Calculated properties

PET-MAD-S 1.6 (machine-learned potential) gives ordered Ba0.5Sr0.5Hf0.5Ti0.5O3 (space group Cm) (+1% [001] uniaxial strain) a cell volume per atom of 13.3 Å³ per atom. PET-MAD-S 1.6 (machine-learned potential) predicts that Ta3Ru2 (space group P4/mmm) has a cell volume per atom of 16.2 Å³ per atom. PET-OMat-S+D3(BJ) (machine-learned potential) predicts that Ga6TeS2Se3 (space group P321) has a cell volume per atom of 24.5 Å³ per atom. CHGNet 0.3.0 (machine-learned potential) gives Fe2CoCu (space group P2/m) a cell volume per atom of 11.5 Å³ per atom. GGA-PBEsol gives hcp osmium (at 7.5 gigapascals) a cell volume per atom of 13.7 Å³ per atom. When Os (P63/mmc) at ambient pressure is measured, the volume is 13.99 Å³/atom (diffraction). rVV10 predicts that HfPtTe4 (space group P2/m) has a cell volume per atom of 29.9 Å³ per atom. GGA-PBEsol predicts that Ta3VS10 (space group P-4) has a cell volume per atom of 22.2 Å³ per atom. PET-OMAD-S (machine-learned potential) predicts that BiTe3 (space group R3m) has a cell volume per atom of 30.9 Å³ per atom. PET-OMat-S (machine-learned potential) predicts that Ce2GaSb4As (space group Cmmm) has a cell volume per atom of 25.0 Å³ per atom. SevenNet-0 (machine-learned potential) gives sodium lanthanum titanate (NaLaTi2O6) (space group I-42m) (-0.75% [001] uniaxial strain) a cell volume per atom of 11.7 Å³ per atom. GGA-PBEsol predicts that disilver selenide (Ag2Se) (space group Fm-3m) has a cell volume per atom of 20.8 Å³ per atom. In experiments on Ag2Se (P212121), the volume is 19.80 Å³/atom (diffraction). PET-OMAD-S (machine-learned potential) predicts that cubic Ba2BiTaO6 (+0.8% biaxial strain parallel to (001)) has a cell volume per atom of 15.9 Å³ per atom. r²SCAN+D3(BJ) gives SnZnO2 (space group Pm) (at 16 GPa) a cell volume per atom of 12.3 Å³ per atom. SevenNet-0+D3(BJ) (machine-learned potential) predicts that GaAlAsSb (space group Pmm2) (-2% biaxial strain in the (001) plane) has a cell volume per atom of 25.2 Å³ per atom. SevenNet-l3i5 (machine-learned potential) predicts that AuInSe2 (space group P3m1) has a cell volume per atom of 29.5 Å³ per atom. EAM (force field) predicts that Co2Al5 (space group P63/mmc) has a cell volume per atom of 13.4 Å³ per atom. In experiments on it, the volume is 13.67 Å³/atom (diffraction).